Computed values

thorianite (thorium(IV) oxide), on the r2SCAN structure | PBE0 | computed VBM–CBM gap 6.87 eV; vs lab value: band gap = 6.0 eV (fluorite)
pseudo-hollandite TlCr5Se8, on the r2SCAN structure | HISS | computed VBM–CBM gap 1.09 eV
β-NaFeO2-type lithium gallium diselenide, on the r2SCAN structure | G₀W₀@r2SCAN | computed VBM–CBM gap 3.78 eV; vs lab value: band gap = 3.65 eV (single crystal, 298 K)
orthorhombic elemental iodine (Cmce, No. 64) | HSEsol | computed VBM–CBM gap 1.81 eV; vs lab value: band gap = 1.3 eV
rhombohedral dibismuth triselenide | r2SCAN+D4 | computed VBM–CBM gap 0.70 eV; vs lab value: band gap = 0.3 eV (rhombohedral, single crystal)
spinel mercury thioindate, on the r2SCAN structure | G₀W₀@PBE | computed VBM–CBM gap 1.18 eV; vs lab value: band gap = 2.0 eV (spinel)
Ba2YInTe5 (Cmc21, No. 36), on the r2SCAN+rVV10 structure | CAM-B3LYP | computed VBM–CBM gap 3.77 eV; vs lab value: band gap = 1.36 eV (powder, diffuse reflectance)
orthorhombic plumbous bromide | optB88-vdW | computed VBM–CBM gap 3.03 eV; vs lab value: band gap = 4.1 eV (8 K, two-photon excitation spectroscopy)
Sr2SnS3F2 (Pnma, No. 62), on the r2SCAN structure | G₀W₀@r2SCAN | computed VBM–CBM gap 3.97 eV; vs lab value: Sr2SnS3F2 (orthorhombic): band gap = 3.06 eV
covellite CuS (P63/mmc) | r2SCANh | computed VBM–CBM gap 0.00 eV
kesterite-type CZGeS, on the r2SCAN structure | TASK | computed VBM–CBM gap 1.42 eV; vs lab value: band gap = 2.11 eV (10 K, optical transmission)
orthorhombic aluminium tungstate | B3LYP | computed VBM–CBM gap 6.36 eV
vacancy-ordered double perovskite cesium hexabromotellurate(IV) (Fm-3m, No. 225), on the r2SCAN+rVV10 structure | GLLB-SC | computed VBM–CBM gap 3.13 eV; vs lab value: optical gap = 2.2 eV (optical)
BaLa2In2Se7 (Pbam, No. 55) | HSE06 | computed VBM–CBM gap 1.61 eV
rock-salt burnt lime | AM05 | computed VBM–CBM gap 3.59 eV; vs lab value: band gap = 7.09 eV (rock-salt)
ilmenite-type magnesium metasilicate | HSE06 | computed VBM–CBM gap 8.19 eV; vs lab value: MgSiO3 (enstatite, Pbca): band gap = 8.8 eV (300 K, normal-incidence specular reflectance)
zinc-blende indium monophosphide | HSE06 | computed VBM–CBM gap 1.37 eV; vs lab value: band gap = 1.34 eV (298 K)
phenacite-type zinc orthogermanate | HSE06 | computed VBM–CBM gap 4.03 eV; vs lab value: band gap = 4.6 eV (willemite)
half-Heusler MnNiSb | HSE06+D3 | computed VBM–CBM gap 0.00 eV; vs lab value: band gap = 0 eV (C1_b half-Heusler, metallic, no gap)
chalcopyrite CdSnP2 (I-42d) | r2SCANh | computed VBM–CBM gap 1.28 eV; vs lab value: band gap = 1.14 eV
alpha-cobaltous iodide, on the r2SCAN+U+rVV10 structure | PBEsol-1/2 | computed VBM–CBM gap 0.32 eV
RbAuI3 (C2/m), on the r2SCAN+rVV10 structure | LC-ωPBE | computed VBM–CBM gap 4.51 eV; vs lab value: band gap = 1.11 eV (distorted double perovskite, monoclinic, powder absorption spectroscopy)
spinel CuV2S4 | HSE06 | computed VBM–CBM gap 0.00 eV; vs lab value: band gap = 0 eV (spinel, a metal, no gap)
diruthenium trisilicide (Pbcn, No. 60) | HSE06+D3 | computed VBM–CBM gap 1.12 eV; vs lab value: band gap = 1.04 eV (orthorhombic, single crystal)
Li2ZnGe (F-43m, No. 216), on the r2SCAN structure | HISS | computed VBM–CBM gap 0.50 eV
orthorhombic silicon(IV) selenide | HSE06 | computed VBM–CBM gap 3.25 eV; vs lab value: SiSe2 (phase not stated): band gap = 2.4 eV
AgBiP2Se6 (R-3, No. 148) | HSE06 | computed VBM–CBM gap 2.28 eV; vs lab value: band gap = 1.4 eV (powder, 295 K, diffuse reflectance)
thallium lead triiodide (Cmcm, No. 63) | HSE06, corrected for spin-orbit coupling | computed VBM–CBM gap 2.08 eV; vs lab value: band gap = 2.3 eV (indirect)
iridium(IV) selenide (Pnma, No. 62) | SCAN | computed VBM–CBM gap 0.31 eV; vs lab value: optical gap = 1.0 eV (298 K, approximate)
Ca12Al14O33 (I-4) | B3LYP | computed VBM–CBM gap 3.53 eV; vs lab value: Ca12Al14O33 (I-43d): optical gap = 5.0 eV (approximate value, undoped insulating)
CdI2-type GeI2 (P-3m1), on the r2SCAN+rVV10 structure | G₀W₀@r2SCAN, plus r2SCAN's shift by spin-orbit coupling | computed VBM–CBM gap 2.74 eV; vs lab value: band gap = 2.59 eV (optical measurement)
dilead trioxide (P21/c, No. 14), on the r2SCAN structure | G₀W₀@r2SCAN | computed VBM–CBM gap 2.22 eV